First-principles data

crystal; symmetry; case; lab value; functional; V/N [Å³ per atom]
LaScTa2O8; Cm; -1% uniaxial strain along [100]; -; MACE-MPA-0 (machine-learned potential); 14
CuGaS2; P3m1; biaxial ε_∥ = -2%, (0001) plane; unstrained CuGaS2 (I-42d): volume 18.72 Å³/atom (diffraction); PET-OMat-S (machine-learned potential); 19
Hf3ZrO8; P-42m; -; -; SevenNet-0 (machine-learned potential); 11
CoCuZn4Hg4; Cmm2; -3.6% [100] uniaxial strain; -; DFT (PBE); 20
Pt5Pd3Si8; Pm; -; -; DFT (PBE); 15
WTiO4; Cmmm; +0.8% [010] uniaxial strain; -; DFT (PBEsol); 11
TaNbN2; Imm2; +1% [001] uniaxial strain; -; MACE-MPA-0 (machine-learned potential); 11
Te; C2/m; -; Te (P3121): volume 34.00 Å³/atom (diffraction); DFT (PBEsol); 31
cubic RbSnI3; -; -; RbSnI3 (Pnma): volume 41.84 Å³/atom (diffraction); DFT (r2SCAN); 48
Sn2SSe; P3m1; -; -; WC; 27
Pb4AsTe2Br; P1; ordered variant in P1; -; PET-OMAD-S (machine-learned potential); 32
Fe2Ga; Cmmm; -; -; MACE-MPA-0 (machine-learned potential); 13
Bi2TeI; R-3m; -1.2% biaxial strain in the (0001) plane; -; PBE+D3(BJ); 36
Na3TaNb2O9; Amm2; -; -; DFT (LDA); 12
ZrTeO5; Amm2; -; -; MACE-MPA-0 (machine-learned potential); 15
ZnHgSSe; Pmm2; biaxial ε_∥ = -3%, (001) plane; -; MACE-MPA-0 (machine-learned potential); 25
Cd4HgS2Te3; Cm; biaxial ε_∥ = +1%, (100) plane; -; Stillinger-Weber (force field); 30
TiGeO4; P-42_1m; biaxial ε_∥ = -0.75%, (001) plane; -; DFT (PBE); 10
NaScO2; I4_1/amd; pressure: 3 GPa; NaScO2 (R-3m) at ambient pressure: volume 11.77 Å³/atom (diffraction); DFT (PBEsol); 11
BaSrTi2O6; P4/mmm; -; -; DFT (PBEsol); 12
HfNbS4; P-4m2; -; -; DFT (PBEsol); 19
Nb3Co8Al; R3m; -; -; PET-OMat-S (machine-learned potential); 12
VTaSi4; Amm2; -; -; DFT (PBE); 14
BiRuLa2O6; R3; pressure: 5 GPa; -; PET-OMat-S (machine-learned potential); 14
Mg3SeTe2; P-3m1; -; -; AM05; 24
W4S5Se3; Pm; 25% unlike-species pairs, Pm ordering; -; GFN1-xTB (tight binding); 18
spinel CdGa2O4; Fd-3m; -2% uniaxial strain along [110]; -; PET-MAD-S 1.6 (machine-learned potential); 11
BaSnHf2O6; P4/mmm; pressure: 2 GPa; -; DFT (LDA); 14
Mg3ZnO4; Pm-3m; biaxial ε_∥ = +1.6%, (001) plane; -; rigid-ion Morse (force field); 10
Ta2S5; Pbam; -; -; SevenNet-l3i5+D3(BJ) (machine-learned potential); 23
Se; P3121; -1.5% biaxial strain in the (0001) plane; unstrained Se (P3221): volume 27.10 Å³/atom (diffraction); PBE+D3(BJ); 24
Cu2GaAlO4; P2/m; -; -; DFT (PBEsol); 10